Calculated properties

neodymium orthovanadate (I41/amd) by PBE0 (remark: 4f levels left out) -> theoretical band-gap energy 5.38 eV; vs experiment: optical gap = 3.72 eV (zircon, single crystal, 298 K, direct, optical absorption)
Ca3Al2Si3O12 (Ia-3d) by B3LYP (remark: of the electrons alone, at long wavelengths) -> refractive index 1.72, optical anisotropy Δn 0.000; vs experiment: refractive index = 1.74 (grossular garnet, at 589 nm, approximate)
dithallium oxide (R-3m) by PBE+D3 -> volume per atom 23.2 Å³/atom; vs experiment: volume = 22.51 Å³/atom (diffraction)
chlorargyrite (silver monochloride) by RPBE -> volume per atom 24.0 Å³/atom; vs experiment: volume = 21.33 Å³/atom (diffraction)
scheelite-type CaMoO4 (I41/a) by r2SCANh -> E_form -2.73 eV atom⁻¹; vs experiment: formation enthalpy = -1541.4 kJ/mol, or -2.6626 eV/atom (single crystal, 298 K)
KNbO3 (Pm-3m) by r2SCAN+rVV10 -> lattice constant a 3.987 angstrom; vs experiment: a = 4.015 Å (perovskite, 298 K, indexed as cubic)
monoclinic magnesium wolframate, structure relaxed at the r²SCAN level by LC-ωPBE -> theoretical band-gap energy 10.45 eV; vs experiment: band gap = 4.06 eV (wolframite, monoclinic)
strontium gallate (P21/c) by BLYP -> static relative permittivity 11.4; vs experiment: static permittivity = 9.2 (ceramic, microwave frequency, sintered at 1275 C)
yellow-phase caesium tin iodide by rev-vdW-DF2 -> lattice constant a 10.415 angstrom, unit cell dimension b 4.733 angstrom, cell length c 17.681 angstrom; vs experiment: a = 10.35, b = 4.763, c = 17.684 Å (300 K, diffraction, on the paper's own axes)
hexagonal Sc3In (P63/mmc) by SCAN -> E_form -0.41 eV atom⁻¹
Cr2(SO4)3 (R-3) by optB88-vdW -> E_form -1.59 eV atom⁻¹; vs experiment: formation enthalpy = -1.775 eV/atom (298 K)
antifluorite diberyllium carbide by BLYP -> elastic stiffness coefficient c33 568 GPa, elastic stiffness coefficient c44 187 GPa, elastic stiffness coefficient c66 187 GPa